Calculated properties

| Crystal | Space group | Case | experiment | Functional | Remark | Result |
|---|---|---|---|---|---|---|
| Au5Ta | Cmmm | - | - | DFT (r2SCAN) | - | enthalpy of formation 0.07 eV atom⁻¹ |
| NiPSe3 | C2/m | +2.4% biaxial strain in the (001) plane | - | r2SCAN+rVV10 | not the ground state; without LO-TO splitting | maximum zone-center phonon frequency (no LO-TO splitting) 507 cm-1 |
| aluminium sulphide | Cc | - | - | PET-OMat-S (machine-learned potential) | - | V/N 22.3 Å³ per atom |
| Al2Pt4TiSc | P4/mmm | - | - | DFT (r2SCAN) | - | enthalpy of formation -1.11 eV atom⁻¹ |
| Mo5Ta | Cmmm | +1% isotropic strain within the (001) plane | - | DFT (PBEsol) | - | frequency of the lowest Γ-point optical mode (negative values denote imaginary frequencies) 160.9 cm-1 |
| coesite (silicon dioxide) | - | - | volume = 11.39 Å³/atom (diffraction) | MACE-MPA-0 (machine-learned potential) | - | V/N 11.9 Å³ per atom |
| GaCsGeSeS3 | P1 | - | - | DFT (PBEsol) | - | calculated band gap 1.63 eV |
| Pt2K4S2TeSe | Cm | - | - | PET-OMAD-S (machine-learned potential) | - | compression modulus 30 GPa |
| KAcPH | P4/nmm | - | - | r2SCAN+SOC | - | calculated band gap 1.06 eV |
| TlNa2PSe4 | I-42m | - | - | r2SCAN-L | - | calculated band gap 1.94 eV |
| Cd5SSe2Te2 | R3m | lattice fixed to that of Hg5SSe2Te2 | - | hybrid DFT (HSE06) | - | calculated lowest direct bandgap 0.972 eV |
| CdMg3Ge8 | R-3m | - | - | DFT (PBEsol) | - | DOS within ~0.4 eV of EF 0.267 states/eV per atom; GH 22.47 GPa; Young's modulus E in the Hill approximation 59.34 GPa; single-crystal elastic constant C11 98.72 GPa; single-crystal elastic constant C12 32.41 GPa; single-crystal elastic constant C13 38.40 GPa |